When ordered Ge0.25Si0.75 (#156) is calculated with GGA-PBE, the mean atomic volume is 21.1 Å³ per atom.
When Ga2NP (#160) (uniaxial strain ∥ [0001]: -2.4%) is calculated with GGA-PBEsol, the mean atomic volume is 15.3 Å³ per atom.
We ran GGA-PBE on MgMn5S3Se3 (P3m1) (-1.5% biaxial strain in the (10-10) plane) and found that its mean atomic volume is 24.0 Å³ per atom.
We ran r2SCAN+rVV10 on Pb2ZnCl6 (#139) and found that its mean atomic volume is 23.5 Å³ per atom.
We ran GGA-PBE on YSc2N3 (C2/m) (+2% biaxial strain in the (100) plane) and found that its mean atomic volume is 13.0 Å³ per atom.
When W2Mo2S3Se5 (Pm) (-1.2% biaxial strain in the (001) plane) is calculated with PBE+D3(BJ), the mean atomic volume is 18.5 Å³ per atom.
When Sc2Pd3Al3 (#115) is calculated with r²SCAN, the mean atomic volume is 16.4 Å³ per atom.
We ran PET-OMat-S (machine-learned potential) on ordered GeS0.5Se0.5 (#123) and found that its mean atomic volume is 21.5 Å³ per atom.
When Cu7Al2Ga2 (#187) is calculated with GGA-PBE, the mean atomic volume is 13.6 Å³ per atom.
We ran GGA-PBEsol on Pb4SeSTe2 (#10) and found that its mean atomic volume is 30.1 Å³ per atom.
When thallium bismuth sulfide (#166) is calculated with r²SCAN, the mean atomic volume is 27.3 Å³ per atom. As measured, it has a volume of 26.59 Å³/atom (295 K, diffraction).
When alpha-Ta2C (P-3m1) (-2% biaxial strain in the (0001) plane) is calculated with GGA-PBE, the mean atomic volume is 13.5 Å³ per atom. Experimentally, unstrained Ta2C (P-3m1) has a volume of 13.77 Å³/atom (293 K, diffraction).
We ran GGA-PBE on PdNi5 (#155) (spin-paired calculation) and found that its mean atomic volume is 11.7 Å³ per atom.
When BaCaAsI (#25) is calculated with r²SCAN, the mean atomic volume is 48.0 Å³ per atom.
When NaAgB2S4 (#97) is calculated with PET-OMat-S (machine-learned potential), the mean atomic volume is 16.5 Å³ per atom.
We ran LDA on FeBN2 (#187) and found that its mean atomic volume is 10.0 Å³ per atom.
We ran GGA-PBEsol on Ga4Al3As6P (#119) and found that its mean atomic volume is 22.4 Å³ per atom.
When germanium carbide (#166) (pressure: 6 GPa) is calculated with LDA, the mean atomic volume is 13.2 Å³ per atom.
When rutile titania (#136) ((001)-plane biaxial strain: -1%) is calculated with GFN1-xTB (tight binding), the mean atomic volume is 9.1 Å³ per atom. In experiments on unstrained TiO2 (P42/mnm), the volume is 10.41 Å³/atom (diffraction).
We ran r²SCAN on zinc metastannate (#13) ((001)-plane biaxial strain: -2%) and found that its mean atomic volume is 10.8 Å³ per atom.
When AgCu7O4 (#10) is calculated with GGA-PBEsol, the mean atomic volume is 13.1 Å³ per atom.
When Na2PdC2 (P-3m1) is calculated with rSCAN, the mean atomic volume is 17.9 Å³ per atom.
When BaSrHfPbO6 (#25) is calculated with GGA-PBE, the mean atomic volume is 15.2 Å³ per atom.
We ran optB88-vdW on LiSnBi (#216) and found that its mean atomic volume is 32.3 Å³ per atom.